GaSi3Se in No. 164 | r2SCAN+rVV10 | modulus of rigidity 33 GPa | elastic modulus 81 GPa
cristobalite-type BPO4 in No. 82 | evGW0 from r2SCAN | lowest direct quasiparticle bandgap at the evGW₀ level 12.06 eV
Mg2CdAs2 in Ibca | HSE06 | theoretical Eg 1.42 eV
CaNd3Te4 in No. 65 | r²SCAN (remark: 4f moments left out) | magnetization M 0.00 μ_B/atom
GeTe in Pnma | r2SCAN+D4 | modulus of rigidity 13 GPa | elastic modulus 34 GPa; vs experiment: GeTe (R3m): shear modulus = 20 GPa (resonant ultrasound spectroscopy at room temperature), Young's modulus = 50.9 GPa (resonant ultrasound spectroscopy at room temperature)
TiVON in P4/mmm | r²SCAN | ΔHf -2.02 eV atom⁻¹
ZnGa2HfN4 in No. 31 | r²SCAN | theoretical min. direct gap 3.07 eV
Cs2CdGeI6 in No. 225 | r²SCAN | mass per unit volume 4.74 g/cm3 | E_compound − E_competing phases 37 meV atom⁻¹ | crystal binding energy relative to isolated atoms 2.41 eV atom⁻¹
Ba2CaZn2As2F4 in No. 139, gap: G0W0, wavelength: 193, thickness: 500 | r2SCAN with independent particles and G0W0's gap, at long wavelengths | zero-frequency IPA refractive index n(0) 2.40 | long-wavelength birefringence in the independent-particle approximation 0.151
Ba4Bi2Te in I-42d | r2SCAN+rVV10 | bulk modulus B 29 GPa
(NO)(PF6) in Pc | the Bethe-Salpeter equation for an X-ray absorption spectrum (on r2SCAN's bands) | BSE-calculated cross-section σ at the first peak of the oxygen K-edge NEXAFS spectrum 9.61 Mb
Al2Ti3O9 in No. 15 | r²SCAN | mass per unit volume 4.15 g/cm3 | E_compound − E_competing phases 50 meV atom⁻¹ | crystal binding energy relative to isolated atoms 6.61 eV atom⁻¹
cubic SnSe in No. 198 | r²SCAN | bulk modulus B 21 GPa; vs experiment: SnSe (Pnma): bulk modulus = 31 GPa (isothermal)
Ag2CoIO6 in R3, temperature: 300 | Boltzmann equation in PET-MAD, on a structure that the potential relaxed and DFT didn't | average lattice thermal conductivity at 300 K from the Boltzmann transport equation with a machine-learned potential 1.71 W/m·K | lattice thermal conductivity along the most conductive direction at 300 K from the Boltzmann transport equation with a machine-learned potential 2.10 W/m·K | LTC in the most thermally resistive direction at 300 K from the phonon Boltzmann equation with MLIP force constants 0.93 W/m·K | anisotropy factor κ_lat(max)/κ_lat(min) at T = 300 K from the BTE with MLIP force constants 2.26 | average isotopically pure lattice thermal conductivity at 300 K (BTE, machine-learning potential) 1.71 W/m·K | phonon ⟨Γ/ω⟩ at 300 K (MLIP, BTE) 3.30 %
CuZn2Au3Si2Te8 in No. 3, (100) surface | r²SCAN | surface energy γ 0.12 J m-2
(C2H6)(CH4)(HCl)2(PBrF2) in No. 1 | DD-r2SCANH with spin-orbit coupling | theoretical Eg 8.75 eV